anatase TiO2 (space group #141) / DFT (LDA) / frequency of the lowest Γ-point optical mode (negative values denote imaginary frequencies) 156.1 cm⁻¹
V2AlC MAX phase / DFT-PBE / E_f -0.54 eV per atom; vs experiment: formation enthalpy = -188.3 kJ/mol (298 K, from measured equilibrium temperature)